B<sub>3</sub>AlN<sub>2</sub>As<sub>2</sub> (space group Cm) by PET-OMat-S (machine-learned potential) → volume 11.2 Å³/atom
W<sub>3</sub>Li<sub>2</sub> (space group I4/mmm) by BEEF-vdW → volume 15.7 Å³/atom
Si-III, at a pressure of 4.5 GPa by TPSS → volume 17.4 Å³/atom [measured: Si (Ia-3) at ambient pressure: volume = 18.26 Å³/atom (diffraction)]
La<sub>2</sub>SbSe (space group R-3m) by r²SCAN+D3(BJ)-ATM → volume 31.4 Å³/atom
Nb<sub>2</sub>CrCN<sub>2</sub> (space group Pm) by PET-OMat-S (machine-learned potential) → volume 10.3 Å³/atom
tetragonal PdO (space group P42/mmc) by r2SCAN → volume 12.5 Å³/atom [measured: volume = 12.23 Å³/atom (diffraction)]
NaAgCdGeO<sub>4</sub> (space group I-4) by SevenNet-l3i5 (machine-learned potential) → volume 15.3 Å³/atom
Y<sub>2</sub>AgHgGa<sub>4</sub>Al<sub>2</sub> (space group C222) by r²SCAN+D3(BJ)-ATM → volume 19.1 Å³/atom
AlIn2Se2P2 (space group C2/m) by MACE-MPA-0 (machine-learned potential) → volume 22.4 Å³/atom
Zn3S2Te (space group I-4m2), -0.5% uniaxial strain along [001] by Stillinger-Weber (force field) → volume 22.8 Å³/atom
FeB-type HfSi by optPBE-vdW → volume 17.3 Å³/atom [measured: volume = 16.97 Å³/atom (diffraction)]
Y<sub>3</sub>Co<sub>2</sub>Ga (space group P4/mmm), biaxially strained by -0.75% in the (001) plane by PBEsol → volume 19.2 Å³/atom
InGa<sub>3</sub>Sb<sub>4</sub> (space group P-43m) by r2SCAN → volume 30.4 Å³/atom
Ti<sub>6</sub>Al<sub>2</sub>N (space group P-3m1) by r²SCAN+D3(BJ)-ATM → volume 14.9 Å³/atom
Pt<sub>2</sub>CuGa (space group Pmmm) by r²SCAN+SOC → volume 13.9 Å³/atom
NaLi<sub>5</sub>O<sub>6</sub> (space group Cm) by MACE-MPA-0 (machine-learned potential) → volume 10.2 Å³/atom